GaBPSb (space group P3m1); DFT (LDA); volume 18.6 A^3/atom
hexagonal H2CdO2, -0.8% isotropic strain within the (0001) plane; PBE+D3(BJ); average electron effective mass 0.32 m_e
Ta2VB6 (space group R-3m); DFT-PBE; volume 8.9 A^3/atom
RbO3Cl (space group R3m); revPBE+D3(BJ); computed VBM–CBM gap 4.76 eV
zinc-blende CdTe (space group F-43m), -3% uniaxial strain along [111]; DFT-PBE; computed VBM–CBM gap 0.66 eV [experiment: unstrained CdTe (zincblende, F-43m): band gap 1.56 eV (300 K)]
rhombohedral Al4C3 (space group R-3m), +2.25% uniaxial strain along [0001]; DFT (LDA); strain energy 6.250 meV atom⁻¹; uniaxial stress (+ tensile, − compressive) 7.858 GPa
ordered Al0.75Ga0.25As (space group P-43m); PET-OMAD-S (machine-learned potential); volume 22.9 A^3/atom
cubic BaF2 (space group Fm-3m); LAK; volume 20.1 A^3/atom [experiment: volume 19.86 Å³/atom (diffraction)]